Calculated properties

Q: What does GGA-PBEsol give for CrB2 (R-3m) (+1.2% biaxial strain in the (10-10) plane)?
A: The cell volume per atom is 7.8 A^3/atom.
In experiments on unstrained CrB2 (P6/mmm), the volume is 7.82 Å³/atom (diffraction).